Formula, Symmetry, Case, observed, Method, Remark, Result
GeSb₂Te₄, -, "2D sheet, in-plane strain: +1%, biaxial", -, rSCAN, -, calculated band gap 0.4 eV
YScInN₃, Cmmm, -, -, PET-OMat-S+D3(BJ) (machine-learned potential), -, heat of formation -1.3 eV per atom
TeSe₅, C2, -, -, r²SCAN, -, calculated band gap 1.0 eV
Re₃B, Cmcm, -1% equibiaxial strain in (001), unstrained Re3B (Cmcm): volume 12.21 Å³/atom (diffraction), PET-OMat-S (machine-learned potential), -, volume per atom 12 Å^3/atom
Cd3S2Se, P3m1, -, -, GGA-PBEsol, -, volume per atom 26 Å^3/atom
BN, F-43m, +3% biaxial strain in the (111) plane, -, CHGNet 0.3.0 (machine-learned potential), -, strain energy per atom 23.56 meV/atom; avg. in-plane stress (+ = tension) 20.46 GPa
ordered MgS₀.₅Te₀.₅, P4̄m2, -, -, PW91, -, volume per atom 29 Å^3/atom
Co₂PCl, P3m1, -, -, PET-OMat-S (machine-learned potential), -, elastic modulus C44 5.44 GPa; isotropic Poisson ratio (VRH) 0.407
Zn2In2O5, P63/mmc, -, Zn2In2O5 (phase not stated): band gap 2.9 eV (3.6e+20 carriers per cm³), HSE06@PBE, -, calculated band gap 2.3 eV
ordered Sb₂S₁.₅Se₁.₅, P2/m, -, -, PET-OMAD-S+D3(BJ) (machine-learned potential), -, volume per atom 24 Å^3/atom
Co₃Cu₃Sb₂, P4mm, -, -, PET-OMat-S (machine-learned potential), without LO-TO splitting, top zone-centre optical mode 238 1/cm
CeAuSn, P6₃mc, -, -, GGA-PBEsol, doubtful, "near-Fermi-level density of states (DOS, window half-width ≈ 0.2 eV) 2.054 states/eV per atom"
sudburyite (PdSb), -, +1.5% equibiaxial strain in (101̄0), unstrained PdSb (P63/mmc): volume 20.10 Å³/atom (diffraction), GGA-PBE, -, volume per atom 21 Å^3/atom
C₅Si, P3̄m1, -, -, HSE06@PBE, -, calculated min. direct gap 3.934 eV
ordered Ta₀.₅Nb₀.₅P, P3m1, -, -, RPBE, doubtful: it includes the strain energy of another functional's geometry, heat of formation -0.1 eV per atom
GeSb₂Se₂Te₂, Imm2, -, -, optB88-vdW, -, volume per atom 32 Å^3/atom
ordered PbS₀.₅Se₀.₅, -, 2D sheet, -, LDA, doubtful, calculated min. direct gap 1.188 eV
MoTe₂, -, "2D sheet, in-plane strain: +0.5%, biaxial", -, MS2, -, VBM depth below vacuum 5.0 eV
YAgV₂O₆, Pmn2₁, -, -, PBE+U, -, magnetization M 0.0 μB per atom
GeSi2C3, P3m1, -, -, GGA-PBE, -, volume per atom 11 Å^3/atom
CdI2-type PtSe₂, -, under an applied pressure of 0.5 GPa, PtSe2 (P-3m1) at ambient pressure: volume 20.18 Å³/atom (diffraction), PBE+D3(BJ), -, volume per atom 20 Å^3/atom
Ge2SbScTe5, P3m1, +2% uniaxial strain along [1-100], -, rev-vdW-DF2, -, volume per atom 29 Å^3/atom
Ga₅AlP₅As, Cm, under an applied pressure of 1 GPa, -, GGA-PBE, -, m_h* (harmonic average over directions) 0.214 mₑ
NiZnTi₂O₆, R3, -3% strain applied along the [11̄00] axis, -, GGA-PBEsol, -, average Poisson strain 1.074 %